Simulation summary

CsInO2 [P63/mmc, #194] was studied in DFT-PBEsol, where its static dielectric constant equals 12.9.
Within DFT-PBE, Sc2GaN3 [Immm, #71] is found to have a static dielectric constant of 111.2.
Within DFT-PBEsol, wurtzite AlP (-2% [1-100] uniaxial strain) is found to have a static dielectric constant of 10.6. As measured, unstrained AlP (F-43m) has a static permittivity of 9.8 (300 K).
Mg2SSe [P3m1, #156] was studied in DFT-PBE, where its static dielectric constant equals 7.1.
Within DFT-PBEsol, ScN [P63mc, #186] (same cell size and shape as InN) is found to have a static dielectric constant of 14.7. Experiment gives ScN (Fm-3m) a static permittivity of 29.5 (film, spectroscopic ellipsometry).
Within PBE+D3(BJ), BCT-ZnO (remark: doubtful) is found to have a static dielectric constant of 9.9. Experimentally, ZnO (P63mc) has a static permittivity of 8.8 (longitudinal-mode transducer).
wurtzite MgO [P63mc] (+3.38% shear strain between [1-100] and [11-20]) was studied in DFT-PBEsol, where its static dielectric constant equals 6.1. In the lab, unstrained MgO (Fm-3m) shows a static permittivity of 9.64 (295 K, from infrared oscillator fit, infrared reflectivity fit).
Within AM05, cubic SrF2 is found to have a static dielectric constant of 7.6. In experiments on SrF2 (Fm-3m), the static permittivity is 6.6.